Task: estimate the PBEsol result for Ag3Co in Pm-3m (remark: not the ground state).
Answer: magnetization M 0.34 Bohr magnetons per atom

Task: estimate the PBE result for Bi2MnCa (100) in P4/nmm (6.8 Å film) (remark: not the ground state).
Answer: magnetization M 0.65 Bohr magnetons per atom

Q: What does PBEsol give for CoFe4 in I4/m?
A: The magnetization M is 2.28 Bohr magnetons per atom.

Q: What does PBEsol give for bcc iron (001) in Im-3m (5.6 Å film)?
A: The magnetization M is 2.66 Bohr magnetons per atom.

Task: estimate the HSE06 result for VSnS4 in P2/m.
Answer: magnetization M 0.17 Bohr magnetons per atom

Q: What does PBEsol give for the (10-10) surface of CrFe2 in P-3m1 (3.4 Å film) (remark: doubtful)?
A: The magnetization M is 1.32 Bohr magnetons per atom.

Q: What does HSE06 give for an isolated sheet of Bi2MnTe4 in R-3m (2 layers)?
A: The magnetization M is 0.71 Bohr magnetons per atom.

Task: estimate the PBEsol result for manganese telluride (MnTe) in P6_3/mmc (remark: not the ground state).
Answer: magnetization M 1.85 Bohr magnetons per atom

Task: estimate the optB88-vdW result for dicobalt boride (Co2B) in I4/mcm.
Answer: magnetization M 0.56 Bohr magnetons per atom
In the lab, it shows a saturation moment per atom of 0.507 μB (Al2Cu type, bulk magnetic measurements).

Task: estimate the PBE result for NiPdCo (100) in I4mm (5.3 Å film).
Answer: magnetization M 0.97 Bohr magnetons per atom

Q: What does r²SCAN+D3(BJ) give for tolbachite (copper(II) chloride)?
A: The magnetization M is 0.33 Bohr magnetons per atom.

Q: What does PBEsol give for CoFeB2 in Pmn2_1?
A: The magnetization M is 0.26 Bohr magnetons per atom.

Task: estimate the PBE result for an isolated sheet of TaVTe4 in P2/m (2 layers).
Answer: magnetization M 0.25 Bohr magnetons per atom

Task: estimate the LDA result for an isolated sheet of CdCl2-type nickel iodide in R-3m (4 layers) (remark: not the ground state).
Answer: magnetization M 0.62 Bohr magnetons per atom

Task: estimate the PBEsol result for the (100) face of dimanganese antimonide (Mn2Sb) in P4/nmm (3.9 Å film) (remark: not the ground state).
Answer: magnetization M 2.25 Bohr magnetons per atom

Task: estimate the PBEsol result for NbRuO4 in Cmmm.
Answer: magnetization M 0.02 Bohr magnetons per atom

Task: estimate the AM05 result for a (010) thin film of titanium monosilicide (TiSi) (about 7 Å thick, with Cu for the outermost Si).
Answer: magnetization M 0.00 Bohr magnetons per atom

Task: estimate the WC result for an isolated sheet of Mn2AsPS6.
Answer: magnetization M 0.40 Bohr magnetons per atom

Q: What does LDA give for NiCoFe (010) in Imm2 (8.7 Å film)?
A: The magnetization M is 1.52 Bohr magnetons per atom.

Task: estimate the BLYP result for Mo4CoPtNi2 in P4/mmm.
Answer: magnetization M 0.15 Bohr magnetons per atom

Task: estimate the BLYP result for L10 FeNi.
Answer: magnetization M 1.55 Bohr magnetons per atom
Experimentally, Fe0.5Ni0.5 (alloy, Fm-3m) has a saturation moment per atom of 1.65 μB (magnetisation).

Q: What does r²SCAN give for VLaLiO4 (100) in P4/nmm (3.8 Å film)?
A: The magnetization M is 0.14 Bohr magnetons per atom.

Task: estimate the PBE result for CrTiHf4C2N4 in Amm2 (remark: doubtful).
Answer: magnetization M 0.20 Bohr magnetons per atom

Task: estimate the PBEsol result for Mn3Fe3SbP2 in P-6.
Answer: magnetization M 1.36 Bohr magnetons per atom

Task: estimate the PBEsol result for CuNa2O2 in Immm.
Answer: magnetization M 0.15 Bohr magnetons per atom

Q: What does PBEsol give for hcp Ni in P63/mmc?
A: The magnetization M is 0.64 Bohr magnetons per atom.
In the lab, Ni (Fm-3m) shows a saturation moment per atom of 0.6 μB (bulk).

Q: What does PBE+D3(BJ) give for an isolated sheet of VZrSe2Te2 in Pm (2 layers)?
A: The magnetization M is 0.22 Bohr magnetons per atom.

Task: estimate the PBEsol result for CrTiHf4N6 in Cmmm.
Answer: magnetization M 0.23 Bohr magnetons per atom

Task: estimate the LDA result for CsCl-type iron rhodium.
Answer: magnetization M 2.06 Bohr magnetons per atom
When it is measured, the saturation moment per atom is 1.85 μB (CsCl-type, polycrystal, 52.0 at.% Rh; high-temperature ferromagnetic phase, extrapolated to 0 K, magnetization).

Q: What does PBE give for the (110) face of rokühnite (H4FeO2Cl2) (17.3 Å film)?
A: The magnetization M is 0.44 Bohr magnetons per atom.

Task: estimate the PBEsol result for B2 RhMn.
Answer: magnetization M 2.02 Bohr magnetons per atom

Task: estimate the revPBE result for CuNiCo in Imm2.
Answer: magnetization M 0.77 Bohr magnetons per atom